[HSE] tetragonal In₂Al₃P₅ in I4̄m2, no. 119: calculated Eg (direct) = 2.122 eV
[DD-r²SCANH] ZrSe2I2 in C2/m, +1% biaxial strain in the (001) plane: calculated Eg (direct) = 2.405 eV
[r²SCAN-L] tetragonal SrPbCl₄ in P4/mmm, no. 123: calculated Eg (direct) = 4.059 eV
[HSE] h-BN in P6₃/mmc, no. 194: calculated Eg (direct) = 5.954 eV [experimental value: BN (hexagonal layered, P63/mmc): smallest direct gap 6.36 eV (film, 300 K, photocurrent excitation spectroscopy)]
[LDA] α-MgCl₂, [11̄00], [112̄0] shear strain component = +5.4%: calculated Eg (direct) = 5.203 eV [experimental value: unstrained MgCl2 (R-3m): band gap 9.2 eV]
[HSE] trigonal CaMg₂Sb₂ in P3̄m1, no. 164: calculated Eg (direct) = 2.052 eV
[HSE] SnI2 in R-3m, on the lattice of PbI2: calculated Eg (direct) = 2.447 eV [experimental value: SnI2 (layered 2H-PbI2 type (1T) monolayer, P-3m1): band gap 2.9 eV (monolayer, film, scanning tunnelling spectroscopy)]
[DD-RSH-CAM] SnNb2O6 in C2/c, -1.2% uniaxial strain along [100]: calculated Eg (direct) = 2.962 eV
[rMS-RPBEl] trigonal CsAu₃Se₂ in P3̄m1, no. 164: calculated Eg (direct) = 2.990 eV
[M08-HX] La4Se3SCl4 in Pm, +2.4% biaxial strain in the (001) plane, other dimensions held: calculated Eg (direct) = 4.461 eV
[DSH] AuLaO2 in R-3m: calculated Eg (direct) = 4.991 eV
[sX-LDA] monoclinic CsAlS₂ in C2/c, no. 15, +2.4% [010] uniaxial strain: calculated Eg (direct) = 3.792 eV